crystal & space group & system & functional & remark & result & measured \\
\hline
ScRu4Sn6 & I-42m & - & LDA & doubtful: it includes the strain energy of another functional's geometry & formation energy -0.20 eV per atom & - \\
Ag5Se4 & I4/m & - & PBEsol & - & lattice constant a 10.08 Å; lattice constant c 4.281 Å & - \\
ordered In0.6Ga0.4As0.4Sb0.6 & R3m & (11-20) slab, film thickness 4.4 Å & HISS & doubtful: it includes the strain energy of another functional's geometry & surface energy 0.44 J/m² & - \\
A15 Cr3Ru & Pm-3n & - & PBEsol & - & volume 12.0 Å³ per atom & - \\
Ni5As2 & C2/c & neutral point defect V_Ni (11-fold site), supercell size: 28 atoms & r2SCAN+rVV10 & - & density of states within about 0.4 eV of the Fermi level 0.624 states/eV per atom & - \\
Pt4Ni4Ga & I4/mmm & (1 0 0) slab, film thickness 7.8 Å & PBEsol & - & density of states within about 0.2 eV of the Fermi level 1.385 states/eV per atom; spin polarisation near the Fermi level -44.59 %; largest spin moment on one atom 0.601 μB & - \\
MgSnFeF6 & C2 & (100) surface, 5.3 Å film & PBEsol+DMFT & - & largest lasting moment of a d shell in the paramagnet 3.918 μB; largest instantaneous moment of a d shell 3.929 μB & - \\
Ga3N2P & Imm2 & - & HSE06 & - & theoretical smallest direct gap 1.085 eV & - \\
wurtz-kesterite Ag2FeSiS4 & - & point defect In_Si, 1 of 4 replaced & LDA & - & theoretical gap between filled and empty levels 0.000 eV & - \\
ordered Ga1.5Al1.5N2P & P3m1 & - & HSE06 & - & density of states within about 0.4 eV of the Fermi level 0.027 states/eV per atom & - \\
TiV7 & R-3m & point defect Ta_Ti, 1 of 4 replaced & SOGGA & - & density of states within about 0.4 eV of the Fermi level 1.628 states/eV per atom & - \\
CuGe2As3 & Cc & Al substituting for Ge (site 1 of 2), 1 in 12 & HSE06 & - & theoretical gap between filled and empty levels 0.000 eV & - \\
Sc9SbGe6 & P-31m & long dopant–dopant distance & PET-OMat-S (machine-learned potential) & - & interaction energy of the pair (negative for attraction) 0.517 eV & - \\
ScRuPtSn & I-4m2 & (1 0 0) slab, film thickness 8.6 Å & HISS & - & work function 3.97 eV & - \\
HfCuSn & P31m & point defect Li_Cu, 1 of 9 replaced & PBEsol & - & substitution energy -0.43 eV & - \\
Lu2Sc2InN5 & C2 & - & MACE-MPA-0 (machine-learned potential) & - & bulk modulus 189 GPa & - \\
rhombohedral CrCl3 & R-3 & sheet, 1 layer & r2SCAN & - & theoretical band gap 2.53 eV & CrCl3 (2D monolayer of edge-sharing CrCl6 octahedra, R-3): band gap = 2.68 eV (monolayer, film, 4.3 K, scanning tunnelling spectroscopy) \\
TiTaWAl & F-43m & - & PBEsol & - & mean Fermi velocity 2.007 10⁵ m/s; shear modulus (Hill average) 61.50 GPa; Young's modulus (Hill average) 166.6 GPa; elastic constant C11 234.1 GPa; elastic constant C12 169.2 GPa; elastic constant C44 94.21 GPa & - \\
Nb3Au2 & I4/mmm & Ru substituting for Au, 1 in 10 & r2SCAN & - & substitution energy 0.46 eV & - \\
La2NiSn4 & Amm2 & (010) surface, 11.3 Å film & SOGGA & doubtful: it includes the strain energy of another functional's geometry & surface energy 1.26 J/m² & - \\
ordered Mg0.5Zn2.5Pd & C2/m & - & BEEF-vdW & doubtful & density of states within about 0.4 eV of the Fermi level 0.281 states/eV per atom & - \\
WPd12 & Im-3 & neutral point defect C_i, supercell size: 26 atoms & AM05 & - & density of states within about 0.4 eV of the Fermi level 0.942 states/eV per atom & - \\
VPd2Zn & P4/mmm & (1 1 0) slab, film thickness 5.8 Å & HSE03 & - & theoretical band gap 0.00 eV & - \\
RbNaMgO2 & C2/c & - & HSE06 & - & shortest distance between two atoms 1.983 Å & - \\